DFT results

| crystal | symmetry | case | functional | remark | result | observed |
|---|---|---|---|---|---|---|
| ZrTi<sub>2</sub>TaVN<sub>5</sub> | #44 | - | LDA (VWN) | - | D(E) averaged from about 0.2 eV below to about 0.2 eV above E<sub>F</sub> 0.572 states/eV per atom; spin polarisation near the Fermi level 9.99 %; maximum spin magnetic moment on a single atom 0.409 μ_B | - |
| GeSi2 | I-4m2 | -1% biaxial strain in the (001) plane | GFN1-xTB (tight binding) | - | calculated band-gap energy 0.29 eV | - |
| RbTlSnF<sub>6</sub> | #156 | using the CsTlSnF<sub>6</sub> cell parameters | DFT-PBE | - | average distance from each atom to its closest neighbor 2.193 Å; average distance from the Rb site to its 9 nearest neighbors 3.239 Å | - |
| Cu<sub>2</sub>MnSnTe<sub>4</sub> | #121 | - | RPBE | doubtful: it includes the strain energy of another functional's geometry | ΔH<sub>f</sub> -0.15 eV atom⁻¹ | - |
| ScGaO<sub>3</sub> | #194 | - | B3LYP | - | calculated band-gap energy 5.01 eV | - |
| ordered Ba<sub>0.5</sub>Sr<sub>0.5</sub>HfO<sub>3</sub> | #123 | - | DFT-PBE | doubtful: it includes the strain energy of another functional's geometry | ΔH<sub>f</sub> -3.43 eV atom⁻¹ | - |
| ordered Na<sub>0.5</sub>Li<sub>2.5</sub>As | #156 | - | GW (G0W0@PBE) | - | calculated minimum direct band gap 2.048 eV | - |
| Sc2InN3 | I4/mmm | -0.5% biaxial strain in the (001) plane | HSE03 | - | calculated minimum direct band gap 1.433 eV | - |
| Eu<sub>9</sub>W<sub>4</sub>Pd | #194 | - | PBE+U | - | ΔH<sub>f</sub> 0.37 eV atom⁻¹ | - |
| ordered Ge<sub>2.5</sub>Si<sub>0.5</sub>N<sub>4</sub> | #166 | - | DFT (LDA) | doubtful: it includes the strain energy of another functional's geometry | ΔH<sub>f</sub> -0.48 eV atom⁻¹ | - |
| WO3 | P4/nmm | -0.5% biaxial strain in the (100) plane | DFT-PBEsol | - | lattice parameter c 3.894 Å; D<sub>calc</sub> 6.944 g/cm^3; average distance from each atom to its closest neighbor 1.837 Å; shortest center-to-vertex distance in the O coordination polyhedron 1.774 Å; longest O bond length in the first coordination shell 1.900 Å; lattice strain Δd/d<sub>0</sub> of the (100) planes 0.449 % | unstrained WO3 (monoclinic, P21/c): density = 7.2 g/cm³; unstrained WO3 (α (tetragonal), P4/nmm): a = 5.25, c = 3.915 Å (phase stable 720 to 900 C) |
| ordered In<sub>0.5</sub>Ga<sub>0.5</sub>As<sub>0.5</sub>Sb<sub>0.5</sub> | #160 | under uniaxial strain of +2% in the [0001] direction, other dimensions fixed | PBE+D3(BJ) | - | calculated band-gap energy 0.00 eV | - |
| orthorhombic CoTe2 | Pnnm | - | LAK | - | DOS at the Fermi level 1.072 states/eV per atom | - |
| FeCoPt2 | I-4m2 | - | EAM (force field) | - | isotropic shear modulus μ (Hill approximation) 57.96 GPa; modulus of elasticity (Hill average) 160.4 GPa; C11 284.6 GPa; C12 210.7 GPa; C13 210.7 GPa; C33 247.3 GPa | - |
| ScGa<sub>3</sub>O<sub>6</sub> | #146 | - | DFT-PBE | - | ΔH<sub>f</sub> -2.22 eV atom⁻¹ | - |
| LaY<sub>2</sub>LuO<sub>6</sub> | #156 | - | DFT-PBEsol | - | directional harmonic mean hole mass ⟨1/m<sub>h</sub>*⟩⁻¹ 1.148 m0 | - |
| PtPdNi2Ge4 | Pm | -2.4% uniaxial strain along [010] | PET-OMat-S (machine-learned potential) | - | volume 15.3 A^3/atom | - |
| Pb4HgSnTe6 | P-3m1 | - | DFT (LDA) | doubtful: the gap is so narrow that the bands may be inverted | directional harmonic mean hole mass ⟨1/m<sub>h</sub>*⟩⁻¹ 0.261 m0 | - |
| BiTeCl | P63mc | - | HSE06@PBE | - | calculated minimum direct band gap 1.716 eV | band gap = 0.7 eV (polar hexagonal layered, optical spectroscopy) |
| Fe<sub>2</sub>TiO<sub>5</sub> (ferric titanate) | #36 | uniaxially strained by +1.5% along [100] | DFT-PBE | - | net spin moment 0.00 Bohr magnetons per atom | - |
| PbRu<sub>3</sub>O<sub>8</sub> | #12 | - | DFT-PBEsol | - | D(E) averaged from about 0.4 eV below to about 0.4 eV above E<sub>F</sub> 0.596 states/eV per atom | - |
| hcp gold | #194 | - | DFT (LDA) | - | volume 16.9 A^3/atom | volume = 17.77 Å³/atom (diffraction) |
| NaCu<sub>2</sub>NiF<sub>7</sub> | #15 | - | PBE+U | - | maximum spin magnetic moment on a single atom 1.820 μ_B | - |
| D022 titanium trialuminide | - | uniaxially strained by -1.6% along [110] | DFT (LDA) | - | D(E) averaged from about 0.2 eV below to about 0.2 eV above E<sub>F</sub> 0.408 states/eV per atom; Fermi-surface average of v<sub>F</sub> 4.787 10⁵ m/s; E<sub>strain</sub> 3.536 meV/atom; σ (uniaxial, tension positive) -4.844 GPa | - |